A nanosheet of Pt1 S2 (space group P-3m1, no. 164) (layer number N = 1) was studied in DFT-PBE, where its theoretical energy gap equals 1.82 eV. As measured, Pt1 S2 (1T layered, P-3m1) has a band gap of 1.03 eV (few layers, film, 3.8 nm, 77 K, STS).
A sheet of ZrTiTe4 was studied in DFT (r2SCAN), where its theoretical energy gap equals 0.00 eV.
Within DFT (r2SCAN), the (10-10) surface of w-BN (space group P63mc) (4.4 Å film) is found to have a surface formation energy of -0.30 J/m2.
Within DFT-PBE, the (11-20) surface plane of Pt1 Te2 (space group P-3m1, no. 164) (film thickness 4.1 Å) is found to have a D(E) averaged from about 0.2 eV below to about 0.2 eV above EF of 0.567 states/eV per atom.